DFT results

Within AM05, Cu4Ag2Al9 intermetallic (space group #12) (+0.75% [010] uniaxial strain) is found to have a computed VBM–CBM gap of 0.00 eV. Within LDA, Al2PAs (space group R-3m) is found to have a computed VBM–CBM gap of 0.35 eV. Within LAK, Sn2H2Cl4 (space group #14) is found to have a computed VBM–CBM gap of 3.93 eV. Within GW (G₀W₀@r2SCAN), lead tin mercury sulfide (Pb3SnHgS5) (space group #160) is found to have a computed VBM–CBM gap of 0.75 eV. Within M08-HX, Mg3Cd3S4Se2 (space group #156) (+3% biaxial (0001) strain at constant perpendicular cell length) is found to have a computed VBM–CBM gap of 4.42 eV. C6H9N3Te2 (space group #4) was studied in SCAN0, where its computed VBM–CBM gap equals 2.66 eV. Within GGA-PBEsol, rubidium lithium sulfide (RbLi3S2) (space group #12) (+0.75% (100) biaxial strain) is found to have a computed VBM–CBM gap of 3.03 eV. K2NiF4-type Ba2SnO4 (+1% [110] uniaxial strain) was studied in HSE, where its computed VBM–CBM gap equals 4.40 eV. CrMn2Co (space group Fm-3m) was studied in HSE (remark: doubtful), where its computed VBM–CBM gap equals 0.00 eV. manganese iron germanide (MnFeGe) (space group #194) (P = 6 GPa) was studied in OFR2, where its computed VBM–CBM gap equals 0.00 eV. strontium hafnium nickel oxide (Sr2HfNiO6) (space group #123) (-1.5% (110) biaxial strain) was studied in HSE, where its computed VBM–CBM gap equals 0.00 eV. Dy2O3 (space group P-3m1) was studied in PBEsol+SOC, where its computed VBM–CBM gap equals 0.00 eV. In the lab, Dy2O3 (Ia-3) shows a band gap of 4.9 eV. Within ωB97X, strontium tantalum oxide (SrTa4O11) (space group #182) (P = 4 GPa) is found to have a computed VBM–CBM gap of 10.30 eV. Within HSE, Ba3Zn2Sn4 intermetallic (space group #12) (-1% (001) biaxial strain) is found to have a computed VBM–CBM gap of 0.00 eV. Within rSCAN, Ne (space group #225) is found to have a computed VBM–CBM gap of 13.19 eV. When Ne (Fm-3m) is measured, the band gap is 21.58 eV (at an unstated temperature, by optical transmission, on a film). GeSi3O8 (space group #10) was studied in GW (G₀W₀@PBE), where its computed VBM–CBM gap equals 6.55 eV. InGa5AsSb5 (space group P3m1) was studied in PBEsol0, where its computed VBM–CBM gap equals 1.14 eV. Within HSE12s, MnFe4Pt3Pd4 intermetallic (space group #47) (remark: not the ground state) is found to have a computed VBM–CBM gap of 0.00 eV. Within HISS, V8CrMo intermetallic (space group #12) is found to have a computed VBM–CBM gap of 0.00 eV. CdZn4S2Se3 (space group #44) (-3% biaxial (100) strain at constant perpendicular cell length) was studied in GGA-PBEsol, where its computed VBM–CBM gap equals 1.37 eV. Within SCAN+rVV10, C2H9N4O4P (space group Cc) (at 2 GPa) is found to have a computed VBM–CBM gap of 5.43 eV. Within LDA, Ni2Au2Sn3 (space group Amm2) is found to have a computed VBM–CBM gap of 0.00 eV. As2O3 (space group #186) was studied in M08-HX, where its computed VBM–CBM gap equals 5.23 eV. Experimentally, As2O3 (monoclinic, P21/c) has a band gap of 4.0 eV. Ag3Pd2Sn intermetallic (space group #5) (P = 2.5 GPa) was studied in HSE, where its computed VBM–CBM gap equals 0.00 eV.